Calculated properties

With HSEsol, we obtain for SrCu2P4 in I4/mmm a formation energy per atom of -0.4 eV atom⁻¹.
With DFT-r2SCAN, we obtain for CdGdPt4 in F-43m, no. 216 a formation energy per atom of -0.9 eV atom⁻¹.
Calculations on BSe3Tl in Cc, no. 9 with r2SCAN+rVV10 yield a formation energy per atom of -0.3 eV atom⁻¹.
Calculations on PtSiU in Cmcm, no. 63 with DFT-r2SCAN yield a formation energy per atom of -0.9 eV atom⁻¹.
With DFT-PBE, we obtain for CuO3V in R32, no. 155 a formation energy per atom of -1.7 eV atom⁻¹.
Calculations on TiFe2P2 in P-3m1 with DFT-r2SCAN yield a formation energy per atom of -0.6 eV atom⁻¹.
Calculations on AsSbTe3 in P1, no. 1 with HSE06+D3 yield a formation energy per atom of 0.0 eV atom⁻¹.
With DFT-PBE, we obtain for B12Ta5W2 in Immm, no. 71 a formation energy per atom of -0.6 eV atom⁻¹.
Calculations on H5LiMg2Os in P4/nmm, no. 129 with DFT-r2SCAN yield a formation energy per atom of -0.3 eV atom⁻¹.
With DFT-r2SCAN, we obtain for La2O6TiZn in R-3, no. 148 a formation energy per atom of -3.3 eV atom⁻¹.
Calculations on Br3LiMg3S2 in P3m1, no. 156 with r2SCAN+rVV10 yield a formation energy per atom of -1.7 eV atom⁻¹.
Calculations on beta-MnS in F-43m, no. 216 with r2SCAN+rVV10 yield a formation energy per atom of -1.1 eV atom⁻¹. Experimentally, it has a formation enthalpy of -47.6 kcal/mol (β, sphalerite, 298 K).
Calculations on AgCl5Li4 in P21, no. 4 with DFT-r2SCAN yield a formation energy per atom of -1.8 eV atom⁻¹.
With r2SCAN+rVV10, we obtain for Br2TeTh2 in R-3m, no. 166 a formation energy per atom of -1.4 eV atom⁻¹.
With r2SCAN+rVV10, we obtain for Cl6Cs2Pu in P-3m1, no. 164 a formation energy per atom of -2.4 eV atom⁻¹. In experiments on it, the formation enthalpy is -1950 kJ/mol (298 K, solution calorimetry in aqueous acid).
Calculations on Cd2Li5Pb2 in P-3m1, no. 164 with DFT-r2SCAN yield a formation energy per atom of -0.3 eV atom⁻¹.